Simulation summary

crystal & space group & case & experimental value & theory & remark & volume [Å³ per atom] \\
\hline
orthorhombic ZrPdGeSi & Pmn21, No. 31 & - & - & r²SCAN+SOC & - & 16.6 \\
monoclinic BaPbHf2O6 & Cm, No. 8 & - & - & vdW-DF3-opt1 & - & 15.7 \\
rhombohedral MgCdO2 & R-3m, No. 166 & - & - & LDA & - & 10.7 \\
triclinic Zn3V2O8 & P-1, No. 2 & at 10 GPa & - & PBEsol & doubtful: the cell isn't fully relaxed & 10.4 \\
MgZrNi2 & P4/mmm & - & - & GAM & - & 16.0 \\
1T-PtTe2 & - & - & volume = 24.43 Å³/atom (diffraction) & vdW-DF2 & - & 29.9 \\
α-SnO & - & uniaxially strained by -1% along [110] & unstrained SnO (P4/nmm): volume = 17.48 Å³/atom (diffraction) & optB88-vdW & - & 19.1 \\
orthorhombic Lu2InGaN4 & Amm2, No. 38 & - & - & LDA & - & 14.4 \\